Task: estimate the r2SCAN+U result for V7Cs3O16 in Cm.
Answer: cell volume per atom 19.2 A^3/atom

Q: What does DFT (r2SCAN) give for FeNiO3 in R3?
A: The cell volume per atom is 9.4 A^3/atom.

As measured, RbInSe2 (C2/c) has a volume of 32.77 Å³/atom (diffraction).
Q: What does HSEsol give for rubidium indium diselenide in I4/mcm?
A: The cell volume per atom is 29.6 A^3/atom.

Task: estimate the DFT (r2SCAN) result for WTa2C3 in P63/mmc.
Answer: cell volume per atom 10.8 A^3/atom

Task: estimate the r2SCAN+rVV10 result for LuRh(BO3)2 in R-3.
Answer: cell volume per atom 10.1 A^3/atom

Q: What does DFT (r2SCAN) give for NaCrH4 in P21?
A: The cell volume per atom is 9.8 A^3/atom.

Task: estimate the DFT (r2SCAN) result for RuNi2Se6 in Pca21.
Answer: cell volume per atom 18.1 A^3/atom

Task: estimate the r2SCAN+rVV10 result for LiNbO3-type lead nickelate.
Answer: cell volume per atom 11.5 A^3/atom

Task: estimate the DFT (r2SCAN) result for Tc3ScC in Pm-3m.
Answer: cell volume per atom 14.0 A^3/atom

Task: estimate the r2SCAN+rVV10 result for Zn2TlLiSe4 in I-42m.
Answer: cell volume per atom 24.4 A^3/atom

In experiments on ZnBaSi (P63/mmc), the volume is 26.90 Å³/atom (diffraction).
Task: estimate the DFT (PBEsol) result for ZnBaSi in P-6m2.
Answer: cell volume per atom 25.7 A^3/atom

Task: estimate the DFT (PBEsol) result for AlMgY in R-3m.
Answer: cell volume per atom 22.2 A^3/atom

Q: What does hybrid DFT (HSE06) give for La2OSeF2 in R-3m?
A: The cell volume per atom is 18.4 A^3/atom.

Task: estimate the DFT (r2SCAN) result for Pt3Ti2Sc3C in P63/mcm.
Answer: cell volume per atom 16.3 A^3/atom

Task: estimate the DFT (r2SCAN) result for Cr3BaO6 in C2/m.
Answer: cell volume per atom 13.7 A^3/atom

Task: estimate the DFT (r2SCAN) result for Mn3CoS4 in Pm.
Answer: cell volume per atom 20.5 A^3/atom